CuCl, slab model of the (110) surface, about 9 Å thick, with I for the outermost Cl; PBE+D3(BJ); calculated energy gap: 0.9 eV
BeSnP2 [I-42d], (110) facet, 5.7 Å film; HSE06@PBE; calculated energy gap: 0.6 eV
Heusler ScCu2In [Fm-3m], (110) facet, 11.2 Å film; DFT-PBE; calculated energy gap: 0.0 eV
InGaZnO4 [R3m]; DFT-PBE; calculated energy gap: 1.1 eV; vs experiment: InGaZnO4 (R-3m): band gap = 3.5 eV (single crystal)
orthorhombic MoO3; HSE06@PBE; calculated energy gap: 3.3 eV; vs experiment: band gap = 3.2 eV (orthorhombic alpha-MoO3)
ordered Sn0.25Si0.75C [R3m], (11-20) facet, 8.1 Å film; DFT-PBE (remark: doubtful: the gap is so narrow that the bands may be crossed or inverted); calculated energy gap: 0.1 eV
rock-salt HoBi, (001) facet, 6.3 Å film; PBE+U (remark: doubtful: the cell isn't fully relaxed); calculated energy gap: 0.0 eV; vs experiment: bulk HoBi (Fm-3m): band gap = 0 eV (metallic, no gap)
scheelite-type YAsO4; HSE06@PBE; calculated energy gap: 6.0 eV
CuPt-ordered InP0.5As0.5; PBE0@PBE; calculated energy gap: 1.3 eV
ordered In0.25Ga0.25Al0.5N [P3m1]; HSE06@PBE; calculated energy gap: 2.2 eV
Zn4S3Te [Amm2]; PBE0@PBE; calculated energy gap: 2.3 eV
ordered Ta0.5Nb0.5S0.25Se1.75 [Cm], 2D sheet, 1 layer; PBE+D3(BJ); calculated energy gap: 0.0 eV